The (110) surface of SrSiAs2 (space group I-42d) was studied in r2SCAN, where its ionization potential equals 4.11 eV. PtRhGe2 (space group P2_1/m) was studied in r2SCAN, where its magnetic moment equals 0.00 μB/atom. Within r2SCAN, the (114) surface of Cu17S8 (space group P2) is found to have a surface energy of 0.29 J/m2. Within r2SCAN, the (110) surface plane of Ti4CaNa3Si8O24 (space group P2) is found to have a surface energy of 0.99 J/m2. InAl3Sb4 (space group Pmn21) was studied in r2SCAN+rVV10, where its density equals 4.66 g/cm³, its energy above competing phases equals 8 meV/atom and its cohesive energy equals 3.35 eV/atom. Within r2SCAN+rVV10, NbOF3 (space group Cmcm) is found to have a volume of 12.8 Å³/atom. Interstitial hydrogen in Be4ZnTe5 (space group Cmc2_1) was studied in the study of a defect (r2SCAN, against HSE06's band edges), where its defect's formation energy in mid-gap, under the growth that favours it equals 1.53 eV. BiRbO3 (space group Pnma) was studied in r2SCAN, where its formation energy equals -1.18 eV/atom. Within RPBE, AlNiAgBr6 (space group R3) (compare: mixture) is found to have a volume in RPBE of 34.24 Å³ per atom, a formation energy in RPBE of -0.668 eV per atom and a largest moment on an atom in RPBE of 1.44 μB. The (210) surface of MgHg3Se4 (space group P-43m) was studied in r2SCAN, where its surface energy equals 0.25 J/m2. Within HSE06, CaSiN2 (space group Pbca) is found to have a computed band gap of 4.87 eV. Experiment gives it an optical gap of 4.5 eV (at an unstated temperature, by diffuse reflectance). CsW2O6 (space group Fd-3m) was studied in r2SCAN, where its magnetic moment equals 0.11 μB/atom. Sc2Mo3O12 (space group Pbcn) was studied in r2SCAN, where its magnetic moment equals 0.00 μB/atom. V13O31 (space group P-6) was studied in HSE06, where its computed band gap equals 0.00 eV. Ga3Hg5La2 (space group Cmmm) was studied in r2SCAN, where its density equals 10.04 g/cm³, its energy above competing phases equals 96 meV/atom, its cohesive energy equals 2.26 eV/atom and its states at Fermi level equals 0.54 per eV per atom. Within r2SCAN, harmonic, Y3Hf2N5 (space group R-3m) is found to have a lowest optical phonon at Γ (negative if imaginary) by r2SCAN of 76 cm⁻¹, a highest phonon at Γ without the LO shift by r2SCAN of 544 cm⁻¹, a lowest phonon among the waves that double the cell (negative if imaginary) by r2SCAN of 47 cm⁻¹, a most imaginary phonon (negative, or 0 if there is none) by r2SCAN of 0 cm⁻¹, a top of the phonon spectrum by r2SCAN of 569 cm⁻¹ and a mean phonon frequency by r2SCAN of 319 cm⁻¹. LiWMoAl2B2 (space group Cmcm) was studied in a learned potential, on a structure that the potential relaxed and DFT didn't, where its volume by a learned potential, on a structure that it relaxed and DFT didn't equals 11.95 Å³ per atom, its formation energy by a learned potential, on a structure that it relaxed and DFT didn't equals -0.305 eV per atom and its energy above rivals by a learned potential, on a structure that it relaxed and DFT didn't equals 41 meV per atom. Within HSE06, LuLi3N2 (space group Ia-3) is found to have a computed least direct gap of 3.47 eV and a computed band gap with spin-orbit coupling of 3.09 eV. Within r2SCAN, ZrScLaSrO6 (space group Pc) is found to have a formation energy of -3.72 eV/atom. Within r2SCAN, InCuIrCoHf3Sb2 (space group P3m1) is found to have a computed band gap of 0.90 eV. Within r2SCAN, InZr3N2 (space group P63/mmc) (face: (0 0 1)) is found to have a surface energy of the lowest termination of (001) of 1.15 J/m² and a work function of the lowest termination of (001) of 4.04 eV. Within r2SCAN, NbSrO3 (space group Cmcm) is found to have a density of 5.68 g/cm³, an energy above competing phases of 49 meV/atom, a cohesive energy of 6.40 eV/atom and a states at Fermi level of 0.25 per eV per atom. Zn2CdMg2S5 (space group I-4m2) was studied in r2SCAN, where its density equals 3.44 g/cm³, its energy above competing phases equals 25 meV/atom and its cohesive energy equals 3.41 eV/atom. Within optB86b-vdW, Au2NbTi2 (space group I4/mmm) (remark: with spin-orbit coupling) is found to have an energy above competing phases of 48 meV/atom.